DFT results

formula & symmetry & system & functional & remark & theoretical minimum vertical band gap [eV] & experiment \\
\hline
Ga3AlP3As & Cm & +1% biaxial strain in the (001) plane & HSE06@PBE & - & 1.988 & - \\
YScInN3 & P3m1, trigonal & - & B3LYP & - & 3.629 & - \\
In2GaAlO6 & Cm, monoclinic & - & LDA & - & 1.922 & - \\
weberite-type Y3TaO7 & C2221, orthorhombic & under uniaxial strain of +1% in the [010] direction & HSE06@PBE & - & 5.692 & - \\
epsilon-FeSi & P213, cubic & - & HSE03 & doubtful: the step to a band edge, which was taken from another method's bands, may not hold here & 1.116 & smallest direct gap 0.07 eV (cubic FeSi (B20), single crystal, 7 K, spectroscopic ellipsometry) \\
anatase TiO2 & I41/amd, tetragonal & - & PBEsol & - & 2.414 & smallest direct gap 3.5 eV (anatase) \\
GeS2 & I-42d, tetragonal & under uniaxial strain of +2% in the [110] direction & LDA & - & 2.419 & - \\
CuInC2O6 & R-3, rhombohedral & - & r2SCAN & - & 0.556 & - \\
GaAl2N3 & Cm, monoclinic & ordered, space group Cm, 39% unlike pairs & MS2 & - & 3.525 & GaAl2N3 (alloy, P63mc): band gap 4.87 eV (film, optical transmittance and reflectance) \\
HfSnGe2O8 & Cmm2 & - & mBJ & - & 3.569 & - \\
SnSi7 & Cm & on the lattice of Si7Ge & GFN1-xTB (tight binding) & doubtful: the gap is so narrow that the bands may be crossed or inverted & 0.333 & - \\
GeSi3O8 & C2 & +1% biaxial strain in the (001) plane & HSE06@PBE & - & 6.526 & - \\
BiAsS3 & - & sheet, on the lattice of BiSbS3 & LDA & - & 0.843 & - \\
Zn5S3Se2 & R3m, rhombohedral & - & PBE0 & - & 3.337 & - \\
MoO2Br2 & - & sheet & PBEsol & - & 1.431 & - \\
SrSiS3 & R3m & - & rev-vdW-DF2 & doubtful: the gap is so narrow that the bands may be crossed or inverted & 0.317 & - \\
AlCu2GaO4 & P-3m1 & - & PBE & - & 2.257 & - \\
Pb2LaTaO6 & C2/m & - & HSE06 & - & 3.151 & - \\
HfSn3O8 & Cmmm, orthorhombic & - & GLLB-SC & - & 4.174 & - \\
Mg2Cd2TeSe3 & R3m, rhombohedral & - & PBE0 & - & 2.485 & - \\
GaAlPSb & Pmm2, orthorhombic & at the lattice parameters of GaAlAsSb & MS2 & - & 0.602 & - \\
2H-CuScO2 & P63/mmc, hexagonal & - & PBE & - & 2.326 & CuScO2 (3-layer polytype, R-3m): optical gap 3.88 eV (powder, UV-vis absorption spectra) \\
InGaScAlO6 & R3, rhombohedral & - & PBE & - & 3.486 & - \\
Hf3TiO8 & Cmmm & - & r2SCAN & - & 2.111 & - \\
Ba2HfPbO6 & P4/mmm, tetragonal & under uniaxial strain of +1.2% in the [001] direction & HSE06 & - & 1.862 & - \\
geikielite (MgTiO3) & R-3, rhombohedral & - & PBE & - & 3.557 & band gap 3.7 eV (298 K) \\
rock-salt SrTe & Fm-3m, cubic & under uniaxial strain of +2.4% in the [001] direction & HSE06 & - & 2.951 & unstrained SrTe (Fm-3m): smallest direct gap 3.6 eV (optical spectroscopy) \\
PbSnSe2 & P4mm, tetragonal & - & r2SCAN & - & 0.596 & - \\
K3TaNb2O9 & P4mm & - & HSE06@PBE & - & 4.219 & - \\
Al2PCl & P-6m2, hexagonal & at the lattice parameters of Ga2PCl & HSE03 & - & 1.206 & - \\
anatase HfO2 & I41/amd & - & LDA & - & 4.487 & HfO2 (monoclinic, P21/c): smallest direct gap 5.61 eV (powder, 300 K, diffuse reflectance) \\
InAl2As3 & P3m1, trigonal & (0001) in-plane biaxial strain of -1% & r2SCAN & - & 1.392 & - \\